| crystal | space group | theory | net moment [μB/atom] | experiment |
|---|---|---|---|---|
| LaCuS$_2$ | Pa$\bar{3}$ | r2SCAN | 0.00 | - |
| LuTeBr | Pmmn | r2SCAN+rVV10 | 0.00 | - |
| Ca3UN4 | I4/mmm | r2SCAN | 0.00 | - |
| cubic BaFeO$_3$ | - | r2SCAN | 0.80 | saturation moment per atom = 0.7 μB (cubic perovskite, powder, in a saturating field, magnetisation) |